Computed values

At the PBEsol level, rocksalt zirconium monocarbide (space group Fm-3m, No. 225) (+2.25% biaxial strain in (001), no Poisson relaxation) shows an average DOS within approximately ±0.2 eV of the Fermi level of 0.156 states/eV per atom, an average Fermi velocity of 5.462 10⁵ m/s, a Drude plasma energy ħω_p averaged over directions of 3.169 eV, a Drude plasma frequency for light polarized in the basal plane of 3.194 eV, a Drude plasma energy ħω_p along the c axis of 3.119 eV and a directionally averaged resistivity–mean free path product of 30.91 10⁻¹⁶ Ω m². At the PBEsol level, hexagonal magnesium diboride shows an average DOS within approximately ±0.2 eV of the Fermi level of 0.233 states/eV per atom, an average Fermi velocity of 8.414 10⁵ m/s, a Drude plasma energy ħω_p averaged over directions of 7.116 eV, a Drude plasma frequency for light polarized in the basal plane of 7.266 eV, a Drude plasma energy ħω_p along the c axis of 6.807 eV and a directionally averaged resistivity–mean free path product of 8.965 10⁻¹⁶ Ω m². In experiments on it, the plasma energy is 6.3 eV (roughly, along c, from the spectral weight below 1.7 eV, at room temperature, by ellipsometry and reflectivity, on a single crystal) and the plasma energy is 6.3 eV (in the basal plane, 295 K, ellipsometry and reflectivity). According to PBEsol, Cu3Au-type Cu₃Pt (+1.5% biaxial strain in (111), no Poisson relaxation) has an average DOS within approximately ±0.2 eV of the Fermi level of 0.469 states/eV per atom, an average Fermi velocity of 5.147 10⁵ m/s, a Drude plasma energy ħω_p averaged over directions of 6.534 eV, a Drude plasma frequency for light polarized in the basal plane of 6.423 eV, a Drude plasma energy ħω_p along the c axis of 6.749 eV and a directionally averaged resistivity–mean free path product of 8.893 10⁻¹⁶ Ω m². At the r2SCAN level, omega-phase titanium (at a pressure of 12 GPa) shows an average DOS within approximately ±0.2 eV of the Fermi level of 0.799 states/eV per atom, an average Fermi velocity of 2.451 10⁵ m/s, a Drude plasma energy ħω_p averaged over directions of 3.508 eV, a Drude plasma frequency for light polarized in the basal plane of 3.476 eV, a Drude plasma energy ħω_p along the c axis of 3.570 eV and a directionally averaged resistivity–mean free path product of 13.24 10⁻¹⁶ Ω m². In the lab, Ti (P63/mmc) at ambient pressure shows a plasma energy of 2.52 eV (Drude fit by eye to infrared optical constants). At the PBEsol level, InTe (space group Fm-3m) (-3% biaxial strain in the (111) plane, other dimensions held) shows an average DOS within approximately ±0.2 eV of the Fermi level of 0.414 states/eV per atom, an average Fermi velocity of 11.04 10⁵ m/s, a Drude plasma energy ħω_p averaged over directions of 7.251 eV, a Drude plasma frequency for light polarized in the basal plane of 7.185 eV, a Drude plasma energy ħω_p along the c axis of 7.381 eV and a directionally averaged resistivity–mean free path product of 11.16 10⁻¹⁶ Ω m². According to r2SCAN, MoWTa (space group P3m1, No. 156) has an average DOS within approximately ±0.2 eV of the Fermi level of 0.440 states/eV per atom, an average Fermi velocity of 7.480 10⁵ m/s, a Drude plasma energy ħω_p averaged over directions of 6.963 eV, a Drude plasma frequency for light polarized in the basal plane of 6.798 eV, a Drude plasma energy ħω_p along the c axis of 7.283 eV and a directionally averaged resistivity–mean free path product of 9.061 10⁻¹⁶ Ω m². At the r2SCAN level, AlLaSi (space group P-6m2, No. 187) (in the unit cell of SrAlSi) (remark: doubtful) shows an average DOS within approximately ±0.2 eV of the Fermi level of 0.286 states/eV per atom. At the PBE level, Al₂Ni (space group P-3m1, No. 164) shows an average DOS within approximately ±0.2 eV of the Fermi level of 0.420 states/eV per atom and an average Fermi velocity of 5.743 10⁵ m/s. According to PBE, hcp La (space group P63/mmc) (-1.5% biaxial strain in the (10-10) plane) has an average DOS within approximately ±0.2 eV of the Fermi level of 1.883 states/eV per atom. At the PBE level, Rh₂Ba (space group Fd-3m, No. 227) shows an average DOS within approximately ±0.2 eV of the Fermi level of 1.322 states/eV per atom. According to r2SCAN, SnNi₂Li (space group Fm-3m, No. 225) has an average DOS within approximately ±0.2 eV of the Fermi level of 0.605 states/eV per atom and an average Fermi velocity of 5.375 10⁵ m/s. At the optB88-vdW level, fluorite-type CoSi2 (space group Fm-3m) (-3% uniaxial strain along [001]) shows an average DOS within approximately ±0.2 eV of the Fermi level of 0.353 states/eV per atom, an average Fermi velocity of 7.226 10⁵ m/s, a total energy per atom referenced to zero strain of 4.634 meV per atom and a σ (uniaxial, tension positive) of -3.890 GPa.